Formula, Space group, System, Functional, Remark, Result, experiment
CoHfN2, P3m1, -, DFT (r2SCAN), -, ΔH_f -0.98 eV/atom, -
ScRh3Au2, P-3m1, -, DFT (r2SCAN), -, ΔH_f -0.41 eV/atom, -
ReOsB3, P63mc, -, DFT (r2SCAN), -, ΔH_f -0.36 eV/atom, -
CdInF3, P4/nmm, -, r2SCAN+rVV10, -, magnetic moment per atom 0.00 μB per atom, -
LaNiO3, Pnma, -, DFT (r2SCAN), -, magnetic moment per atom 0.20 μB per atom, -
praseodymium hexaboride (PrB6), Pm-3m, -, DFT (r2SCAN), -, crystal density 4.81 g cm⁻³; decomposition energy (negative if stable) -117 meV/atom; electronic density of states at the Fermi level N(E_F) 0.10 per eV per atom, "density 4.84 g/cm³ (cubic, theoretical density)"
LiMoO2(AsO4), Pna2_1, -, r2SCAN+rVV10, -, mean atomic volume 13.5 Å³/atom, volume 11.39 Å³/atom (diffraction)
Zn3Ta2O8, C2/c, -, DD-RSH-CAM with spin-orbit coupling, -, calculated DD-RSH-CAM minimum direct gap minus fundamental gap 0.00 eV, -
Hg4CdTe5, P2_1, -, r2SCAN+rVV10, -, compression modulus 18 GPa, -
LiTiTa3N5, Cmcm, (510) slab, DFT (r2SCAN), -, work function φ 3.74 eV, -
NaTi12B6N6S6, P-62m, -, DFT (r2SCAN), -, magnetic moment per atom 0.00 μB per atom, -
La4Ga6O15, Ima2, -, r2SCAN+rVV10, -, ΔH_f -2.83 eV/atom, -
CsTa2WS6, P6_3/mcm, -, DFT (r2SCAN), -, magnetic moment per atom 0.00 μB per atom, -
CsSmP2S6, P2_1, -, hybrid DFT (HSE06), 4f levels left out, calculated band gap 3.68 eV, -
Al3O4(OH), Cc, compare: mixture, DFT-PBEsol, -, volume calculated with the PBEsol functional 8.03 Å³/atom; PBEsol formation energy -2.749 eV/atom, -
CsPtAu2Ga4, P4/mmm, -, r2SCAN+rVV10, -, ΔH_f -0.35 eV/atom, -